Simulation summary

- hexagonal Ca$_{3}$SeC$_{3}$ (space group No. 187): GGA-PBEsol volume per atom 18.5 A^3/atom
- orthorhombic Al$_{3}$GaSb$_{2}$As$_{2}$ (space group No. 38): LDA volume per atom 26.8 A^3/atom
- Sr2Ag4Te3S (space group Amm2): HSE06 volume per atom 26.5 A^3/atom
- orthorhombic Cs$_{2}$RbMnO$_{4}$ (space group No. 44): r²SCAN volume per atom 22.7 A^3/atom
- HfMoO5 (space group C2/c): r²SCAN volume per atom 16.2 A^3/atom
- monoclinic ZrBr$_{2}$I$_{2}$ (space group No. 15): rev-vdW-DF2 volume per atom 36.4 A^3/atom
- orthorhombic HfTi$_{5}$In$_{6}$ (space group No. 71): r2SCAN+SOC volume per atom 19.3 A^3/atom
- monoclinic B$_{8}$As$_{3}$P$_{5}$ (space group No. 8): HSE06 volume per atom 12.3 A^3/atom
- KOsOBr4 (space group C2/m): r2SCAN+rVV10 volume per atom 25.3 A^3/atom
- Ta3NbN4O4 (space group C2): GGA-PBEsol volume per atom 13.0 A^3/atom
- HgZnSTe (space group Cm): GGA-PBEsol volume per atom 26.4 A^3/atom
- Mg2HgZnSe4 (space group I-42m): SCAN+rVV10 volume per atom 25.6 A^3/atom
- orthorhombic Pt$_{4}$NiGa (space group No. 65): GGA-PBEsol volume per atom 14.0 A^3/atom
- monoclinic BiSb$_{3}$Te$_{6}$ (space group No. 11): PET-MAD-S 1.6 (machine-learned potential) volume per atom 36.2 A^3/atom
- cotunnite PbCl2 (space group Pnma): HSE06 volume per atom 28.3 A^3/atom; vs lab value: volume = 25.91 Å³/atom (diffraction)
- monoclinic La$_{3}$Ag$_{2}$Al$_{4}$ (space group No. 12): GGA-PBEsol volume per atom 23.5 A^3/atom